At the LAK level, ordered Sn0.25Si0.75 in Fmm2 shows a mean atomic volume of 25 Å3/atom.

At the PET-OMat-S (machine-learned potential) level, ordered HgS0.5Te0.5 in R-3m shows a mean atomic volume of 25 Å3/atom.

According to r²SCAN, CsCl-type ZnY (-1% biaxial strain in the (111) plane) has a mean atomic volume of 22 Å3/atom. As measured, unstrained ZnY (Pm-3m) has a volume of 22.90 Å³/atom (diffraction).

According to MACE-MPA-0+D3(BJ) (machine-learned potential), Al5AgSe8 in F-43m has a mean atomic volume of 21 Å3/atom.

At the PET-OMat-S (machine-learned potential) level, ZnPb2SeTe2 in P3m1 shows a mean atomic volume of 31 Å3/atom.

According to MACE-MPA-0 (machine-learned potential), 1H-CaAlSi in P-6m2 (+0.5% biaxial strain in the (0001) plane) has a mean atomic volume of 23 Å3/atom.

At the PBE level, TaInPb2O6 in P4/mmm shows a mean atomic volume of 14 Å3/atom.

According to PBE, MoWO5 in I4mm (at 5 GPa) has a mean atomic volume of 17 Å3/atom.